Formula & Space group & Theory & Volume per atom [Å³ per atom] & lab value \\
\hline
Sn$_{2}$PbO$_{3}$ & Pmmn & rev-vdW-DF2 & 18.8 & - \\
beta-InSe & P6$_{3}$/mmc & r2SCAN+rVV10 & 29.7 & - \\
TiSTe & P3m1 & r2SCAN+D3(BJ) & 23.2 & - \\
Co2NiCu & I4/mmm & EAM (force field) & 11.2 & - \\
face-centered tetragonal In & - & DFT (PBE) & 27.5 & volume = 26.14 Å³/atom (diffraction) \\
SnSeTe & P3m1 & DFT (PBEsol) & 26.9 & - \\
alpha-CsCl & Pm-3m & DFT (r2SCAN) & 35.5 & volume = 35.04 Å³/atom (diffraction) \\
TiAgAl2 & P4/mmm & r2SCAN+D3(BJ)-ATM & 15.9 & - \\